DFT (r2SCAN) predicts that Ti2AuO (P63/mmc) has a mean atomic volume of 13.5 Å3/atom.

DFT (r2SCAN) gives La31SnO32Se8S16 (Cm) a mean atomic volume of 20.5 Å3/atom.

DFT (r2SCAN) predicts that silver beta-alumina (AgAl11O17) has a mean atomic volume of 10.6 Å3/atom.

DFT-PBEsol predicts that ZrGeSi (Cmcm) has a mean atomic volume of 17.1 Å3/atom.

DFT (r2SCAN) predicts that Ti9Cd2Tl2Al2C5 (R3m) has a mean atomic volume of 14.9 Å3/atom.

r²SCAN+rVV10 predicts that Ag2(AsF6)F (Fd-3m) has a mean atomic volume of 13.4 Å3/atom.

r²SCAN+rVV10 gives Re2TcI9 (P21/m) a mean atomic volume of 36.5 Å3/atom.

r²SCAN+U+rVV10 predicts that kusachiite (copper bismuth oxide) has a mean atomic volume of 14.8 Å3/atom. Experiment gives Bi2CuO4 (P4/ncc) a volume of 15.04 Å³/atom (diffraction).

r²SCAN+rVV10 gives VF5 (vanadium pentafluoride) (P1) a mean atomic volume of 18.4 Å3/atom. When VF5 (Pnma) is measured, the volume is 14.16 Å³/atom (diffraction).

r²SCAN+rVV10 gives CuMo3Te4 (P-1) a mean atomic volume of 23.1 Å3/atom.

r²SCAN+rVV10 predicts that ZnAl2GeSb4 (I-42m) has a mean atomic volume of 28.6 Å3/atom.

r²SCAN+rVV10 predicts that InGeTe (R-3m) has a mean atomic volume of 31.1 Å3/atom.